DFT results

[GGA-PBE] vacancy-ordered double perovskite Rb₂TeBr₆: density = 3.784 g/cm³, mean distance to the nearest neighbour = 2.998 Å, lattice constant a = 11.09 Å, mean distance from the Te site to its 6 nearest neighbours = 2.734 Å; vs experiment: a = 10.713 Å (X-ray diffraction)
[GGA-PBEsol] spinel Co₃S₄, +1.5% uniaxial strain parallel to [001]: density = 5.266 g/cm³, mean distance to the nearest neighbour = 2.133 Å, shortest distance from Co to its first shell of neighbours = 2.096 Å, longest distance from Co to its first shell of neighbours = 2.235 Å, mean transverse strain = -0.499 %; vs experiment: unstrained Co3S4 (linnaeite, Fd-3m): density = 4.8 g/cm³